Calculated properties

With WC, we obtain for Ti2Ir2Rh3Pt in Fmmm a density of states within about 0.4 eV of the Fermi energy of 0.706 states/eV per atom.
With GGA-PBEsol, we obtain for tetragonal C2 Cr4 Ge3 La2 Si1 in I4mm, tetragonal a net spin moment of 0.14 μ_B/atom.
With PET-MAD-S 1.6+D3(BJ) (machine-learned potential), we obtain for 1T-hafnium disulphide a direction-averaged lattice contribution to the thermal conductivity at 300 K of 11.63 W/(m·K), a κ_L (⊥ c, 300 K) of 16.44 W/(m·K), a c-axis lattice thermal conductivity at 300 K of 1.998 W/(m·K) and an orientation-averaged phonon thermal conductivity at 300 K for isotopically pure material of 11.73 W/(m·K).
Measurements on unstrained Fe3 Ga1 (Pm-3m) find a volume of 12.45 Å³/atom (diffraction). With r²SCAN, we obtain for orthorhombic Fe3 Ga1 in Immm, orthorhombic (-1% strain applied along the [010] axis) a V/N of 12.2 Å³ per atom.
With r²SCAN, we obtain for Rb2Li2GeO4 in C2/m a lowest Γ-point phonon frequency excluding acoustic modes (imaginary reported as negative) of -65.01 cm-1, an ε_∞ (isotropic average) of 3.388 and an orientationally averaged refractive index in the long-wavelength limit of 1.841.
Calculations on orthorhombic TeO₃ (tellurium(VI) oxide) in Pnna, orthorhombic with r²SCAN yield a total energy with respect to the R-3c structure of 44.52 meV/atom.
When Cu1 O3 Ta1 (R-3c) is measured, the band gap is 2.23 eV (powder, diffuse reflectance). With HSE, we obtain for rhombohedral Cu1 O3 Ta1 in R-3c, rhombohedral a calculated minimum direct band gap of 2.241 eV.
Calculations on tetragonal Mo1 Pt2 in I4/mmm, tetragonal (same cell size and shape as TaPt₂) with LDA (remark: doubtful: the average over energy may be far from the value at the Fermi level itself, and can even change the other way) yield a density of states within about 0.2 eV of the Fermi energy of 0.848 states/eV per atom.
Calculations on HfCo2Ga in Fm-3m with GGA-PBEsol yield a V/N of 13.2 Å³ per atom.
With SevenNet-l3i5 (machine-learned potential), we obtain for monoclinic Cu1 S2 Se1 Sn1 Y1 in Cc, monoclinic a transverse wave speed c_T in a polycrystalline solid of 1.901 km/s and a Debye temperature Θ_D from the average sound velocity of 222.8 K.
With HSE, we obtain for rhombohedral Al5 As2 Ga2 Sb5 in R3m, rhombohedral (+1.2% strain applied along the [0001] axis) an a-axis lattice constant of 4.250 angstrom, a c-axis length of 74.01 angstrom, a crystallographic density D_x of 4.446 g/cc, an avg. NN distance r_NN of 2.582 angstrom, a shortest Ga–X distance (X in the first shell) of 2.488 angstrom and a first-shell Ga bond distance (max.) of 2.666 angstrom.
Measurements on Lu (P63/mmc) find a resistivity of 60 μΩ cm (hcp, 298 K). Calculations on hcp lutecium with GGA-PBEsol yield a room-temperature resistivity of 37.6 μΩ cm.
With LDA, we obtain for trigonal S7 Se3 Sn3 Zr2 in P3m1, trigonal (remark: doubtful: it includes the strain energy of another functional's geometry) an enthalpy of formation of -0.87 eV per atom.
With GGA-PBEsol, we obtain for trigonal Ga5 In1 P3 Sb3 in P3m1, trigonal (at a pressure of 1 GPa) a V/N of 24.7 Å³ per atom.
Calculations on orthorhombic LuNbO₄ (lutetium orthoniobate) in Cmcm, orthorhombic with MACE-MPA-0 (machine-learned potential) yield an enthalpy of formation of -3.20 eV per atom.
Calculations on monoclinic Nb1 O7 Sr2 Ta1 in Cm, monoclinic ((001) biaxial strain, ε = -4.5%) with HSE06+BSE yield a binding energy of the first direct exciton of 1.673 eV, a spectral position of the lowest-energy bright exciton of 4.401 eV and a BSE refractive index at 589 nm of 1.927.